formula; space group; system; method; remark; result; experiment
PtICl(100) slab; P-1; -; r2SCAN+rVV10; -; surface energy 0.1 J/m²; -
MnSnI4 (manganese tin iodide); C2/m; -; DFT-HSE06; -; calculated least direct gap 2.78 eV; -
YNi2As2 (yttrium nickel arsenide); P4/nmm; -; DFT-r2SCAN; -; magnetic moment 0.0 μB per atom; -
Ag3PS4; Pmn2_1; -; an optimally tuned hybrid with spin-orbit coupling; -; calculated band gap 2.6 eV; band gap = 2.43 eV (powder, diffuse reflectance)
Mn-Fe compound Mn6Fe7; Cm; -; DFT-r2SCAN; -; magnetic moment 0.0 μB per atom; -
K2ZnBr3Cl; P21/m; -; DFT-HSE06; -; calculated least direct gap 5.08 eV; -
Sc-Zr-Sn compound ScZrSn; P4/nmm; -; DFT-r2SCAN; -; "elongation of the equilibrium shape 1; flatness of the equilibrium shape 1.645; share of the equilibrium shape on its main form of face 40 %; mean surface energy of the equilibrium shape 1.17 J/m²; formation energy of a 5 nm particle -0.387 eV per atom; sphericity of the equilibrium shape 0.87"; -
Sc5Sb3; P63/mcm; (10-10) surface; r2SCAN+rVV10; -; surface energy 1.1 J/m²; -
Y8NiAl7O24 (yttrium nickel aluminum oxide); P-1; -; r2SCAN0; -; calculated band gap 3.5 eV; -
Ba2SiSe4; P2_1/m; -; DD-r2SCANH with spin-orbit coupling; -; excess of the least direct gap over the band gap by DD-r2SCANH 0.00 eV; -
Fe-Pd compound Fe5Pd7; P4/mmm; (111) face; DFT-r2SCAN; -; surface energy 1.9 J/m²; -
Ca4IrO6 (calcium iridium oxide); R-3c; (11-20) face; DFT-r2SCAN; on (11−20), next to Ca and O; "barrier to splitting adsorbed H2 in r2SCAN 0.28 eV; barrier to splitting gaseous H2 in r2SCAN 0.161 eV; energy of H2's fragments side by side in r2SCAN -0.07 eV; transition-state energy for splitting H2 in r2SCAN 0.16 eV"; -
Rb3Au3I8; C2/c; -; r2SCAN+rVV10; -; "density 5.69 g/cm³; energy above competing phases 2 meV/atom; cohesive energy 2.59 eV/atom"; -
CuPtS2 (copper platinum sulfide); C2/m; -; DFT-r2SCAN; -; bulk modulus 69 GPa; -
Ag2MgSnTe4; I-4; -; r2SCAN+rVV10; -; "shear modulus 13 GPa; Young's modulus 34 GPa"; -
Pr-Pd-Sn compound PrPdSn; Pnma; -; DFT-r2SCAN; -; volume 24 Å³ per atom; volume = 23.26 Å³/atom (diffraction)